Computed values

Calculations on orthorhombic Ag₂GeSeTe₂ [Cmc2₁] with r2SCAN yield an average volume per atom of 29 Å³/atom.
Calculations on monoclinic ordered PtS₀.₂₅SeTe₀.₇₅ [Pm] with r2SCAN+D3(BJ) yield an average volume per atom of 22 Å³/atom.
With HSE06, we obtain for tetragonal AlHf₂Ni₂Sb [I4̄2d] an average volume per atom of 18 Å³/atom.
Calculations on K3YCl6 [R-3] with TM yield an average volume per atom of 32 Å³/atom.
Calculations on Rb2NiCl5 [I4mm] with PET-OMat-S (machine-learned potential) yield an average volume per atom of 31 Å³/atom.
With r2SCAN, we obtain for cubic HfV₃ [Fm3̄m] an average volume per atom of 15 Å³/atom.
Calculations on monoclinic Hf₂S₃Se₃Zr [Cm] with HSE06+D3 yield an average volume per atom of 24 Å³/atom.
Calculations on KHS [R3m] with HSE06 yield an average volume per atom of 24 Å³/atom.
Calculations on triclinic Br₂Cl₄Ti₃ [P1] with r2SCAN+D3(BJ) yield an average volume per atom of 20 Å³/atom.
With r2SCAN, we obtain for monoclinic AsSb₃Sc₆Se₂ [C2/m] an average volume per atom of 23 Å³/atom.
Calculations on α-CTa₂ with HSE06 yield an average volume per atom of 14 Å³/atom. When it is measured, the volume is 13.77 Å³/atom (293 K, diffraction).
Calculations on CdZnO2 [P1] with r2SCAN yield an average volume per atom of 14 Å³/atom.